Q: What does SCAN give for SrCu2Ge2 [I4/mmm, no. 139] (remark: doubtful: it includes the strain energy of another functional's geometry)?
A: The formation energy is -0.44 eV per atom.

Task: estimate the PBE result for PbInO3 [Pm-3m, no. 221] (remark: doubtful: it includes the strain energy of another functional's geometry).
Answer: formation energy -0.85 eV per atom

Q: What does PBEsol give for NbW2SiGe5 [Cm]?
A: The formation energy is -0.20 eV per atom.

Q: What does PW91 give for LaPtIn [P-62m, no. 189] (remark: doubtful: it includes the strain energy of another functional's geometry)?
A: The formation energy is -0.98 eV per atom.

Q: What does r²SCAN give for ferroelectric orthorhombic HfO2 (remark: doubtful: it includes the strain energy of another functional's geometry)?
A: The formation energy is -3.78 eV per atom.
Experimentally, HfO2 (phase not stated) has a formation enthalpy of -1146 kJ/mol.

Q: What does PBE give for YLaSi2O7 [C2]?
A: The formation energy is -3.14 eV per atom.

Task: estimate the LDA result for Ta3VO10 [Pm, no. 6] (remark: doubtful: it includes the strain energy of another functional's geometry).
Answer: formation energy -3.01 eV per atom

Q: What does PBE give for Fe4As [P-43m, no. 215]?
A: The formation energy is 0.75 eV per atom.

Task: estimate the PBEsol result for TiZr2O6 [P-3m1].
Answer: formation energy -3.26 eV per atom

Task: estimate the PBE result for MgLiP [P-62m, no. 189].
Answer: formation energy -0.71 eV per atom

Q: What does LDA give for ordered HgSe0.5Te0.5 [P3m1, no. 156] (remark: doubtful: it includes the strain energy of another functional's geometry)?
A: The formation energy is -0.13 eV per atom.

Task: estimate the PBE result for InGa4AlP6 [P3m1, no. 156].
Answer: formation energy -0.40 eV per atom

Task: estimate the PBEsol result for Cu2NiSn [Amm2, no. 38].
Answer: formation energy -0.10 eV per atom
In the lab, Cu2NiSn (alloy, Fm-3m) shows a formation enthalpy of -56.39 kJ/mol (298 K, tin solution drop calorimetry).

Q: What does PBE give for NdLaCo10 [Pmmm]?
A: The formation energy is -0.03 eV per atom.

Q: What does LDA give for NaPO3 [R3m] (remark: doubtful: it includes the strain energy of another functional's geometry)?
A: The formation energy is -2.16 eV per atom.
Measurements on NaPO3 (phase not stated) find a formation enthalpy of -288.6 kcal/mol (298 K).

Task: estimate the r²SCAN result for ordered Zn0.5Hg0.5S [P4/mmm, no. 123].
Answer: formation energy -0.30 eV per atom

Q: What does PET-OMat-S (machine-learned potential) give for NaBiSeTe [P3m1]?
A: The formation energy is -0.44 eV per atom.

Q: What does r²SCAN give for GaAlNBi [Pmm2, no. 25]?
A: The formation energy is -0.10 eV per atom.

Q: What does LDA give for NbN [Fm-3m, no. 225] (remark: doubtful: it includes the strain energy of another functional's geometry)?
A: The formation energy is -1.60 eV per atom.
Experimentally, NbN (phase not stated) has a formation enthalpy of -246.86 kJ/mol (298 K).

Q: What does PW91 give for ordered Mg0.75Zn0.25Se [P-6m2, no. 187]?
A: The formation energy is -1.06 eV per atom.

Q: What does r²SCAN+rVV10 give for BiAsTe2 [P3m1, no. 156] (remark: doubtful: it includes the strain energy of another functional's geometry)?
A: The formation energy is -0.07 eV per atom.

Q: What does r²SCAN+D3(BJ) give for Ag3CuIn8 [C222, no. 21] (remark: doubtful: it includes the strain energy of another functional's geometry)?
A: The formation energy is -0.04 eV per atom.

Task: estimate the PBE result for MgCa2TeO6 [Fm-3m, no. 225].
Answer: formation energy -2.23 eV per atom

Q: What does PET-OMat-S (machine-learned potential) give for CaMgSc4Se8 [F-43m, no. 216]?
A: The formation energy is -1.64 eV per atom.

Task: estimate the LDA result for PbO [P4/nmm, no. 129] (remark: doubtful: it includes the strain energy of another functional's geometry).
Answer: formation energy -1.18 eV per atom
Measurements on PbO (P4/nmm) find a formation enthalpy of -219 kJ/mol (litharge (red), 298.15 K).

Q: What does SevenNet-0 (machine-learned potential) give for MgCuZn2O4 [P-42m]?
A: The formation energy is -1.46 eV per atom.

Task: estimate the PBE+U result for TbCo7O12 [Im-3, no. 204].
Answer: formation energy -1.60 eV per atom

Task: estimate the PBE result for B2NP [P3m1].
Answer: formation energy -0.25 eV per atom

Task: estimate the PBEsol result for LaCdGa [P-6m2, no. 187].
Answer: formation energy -0.49 eV per atom

Task: estimate the PBE result for Sc2Ni2SnTe [R3m] (remark: doubtful: it includes the strain energy of another functional's geometry).
Answer: formation energy -0.74 eV per atom

Q: What does MACE-MPA-0 (machine-learned potential) give for EuFe2As2 [I4/mmm]?
A: The formation energy is -0.59 eV per atom.

Q: What does LDA give for Sr2HfSnO6 [I4/m, no. 87]?
A: The formation energy is -3.26 eV per atom.